Task: estimate the DFT (LDA) result for SnS₂ (P6₃/mmc) (remark: doubtful: it includes the strain energy of another functional's geometry).
Answer: energy difference ΔE with respect to the P63mc phase 272.1 meV per atom

Q: What does LAK give for AlNbRu₆ (P4/mmm) (biaxially strained by +3.6% in the (001) plane)?
A: The calculated band gap E_g is 0.00 eV.

Q: What does HSE06@PBE give for GaAl₂N₃ (Cm) (Cm configuration, 39% heteroatomic pairs)?
A: The calculated minimum vertical band gap is 4.614 eV.
In experiments on GaAl2N3 (alloy, P63mc), the band gap is 4.87 eV (film, optical transmittance and reflectance).

Task: estimate the WC result for a 2D form of Ge₂SSe (both in-plane lattice constants changed by -1%).
Answer: electron affinity (EA) 3.35 eV